{"formula": "Ga3Te2S", "sg": "No. 164", "case": "P3m1 site ordering, fraction of unlike pairs = 17%", "xc": "WC", "remark": "doubtful: it includes the strain energy of another functional's geometry", "E_form [eV per atom]": -0.29}
{"formula": "La4CuAlO8", "sg": "C2/m", "xc": "WC", "remark": "doubtful: it includes the strain energy of another functional's geometry", "E_form [eV per atom]": -2.97}
{"formula": "Na2FBr", "sg": "No. 123", "xc": "DFT-PBEsol", "E_form [eV per atom]": -2.00}
{"formula": "ordered Mg0.5Cd0.25Zn0.25S", "sg": "No. 123", "xc": "r²SCAN+rVV10", "E_form [eV per atom]": -1.23}
{"formula": "Ti4GeC3", "sg": "No. 215", "xc": "revTPSS", "remark": "doubtful: it includes the strain energy of another functional's geometry", "E_form [eV per atom]": 0.03}
{"formula": "GaAl2Sb3", "sg": "No. 164", "xc": "vdW-DF2", "E_form [eV per atom]": 0.04}
{"formula": "Pb2Si4C5Ge", "sg": "P3m1", "xc": "DFT-PBEsol", "remark": "doubtful: it includes the strain energy of another functional's geometry", "E_form [eV per atom]": 0.36}
{"formula": "ordered InSe0.5S0.5", "sg": "No. 160", "xc": "optB88-vdW", "E_form [eV per atom]": -0.63}
{"formula": "Au2Al2Se3Te", "sg": "C2", "xc": "PET-MAD-S 1.6+D3(BJ) (machine-learned potential)", "E_form [eV per atom]": -0.50}
{"formula": "MoPt2Ni3Si6", "sg": "P4mm", "xc": "SevenNet-l3i5 (machine-learned potential)", "E_form [eV per atom]": -0.44}
{"formula": "AlSi2O6", "sg": "No. 21", "xc": "MACE-MPA-0 (machine-learned potential)", "E_form [eV per atom]": -2.74}
{"formula": "TiCu", "sg": "No. 187", "observed": "TiCu (P4/nmm): formation enthalpy -22.25 kJ/mol (calorimetry)", "xc": "WC", "remark": "doubtful: it includes the strain energy of another functional's geometry", "E_form [eV per atom]": 0.10}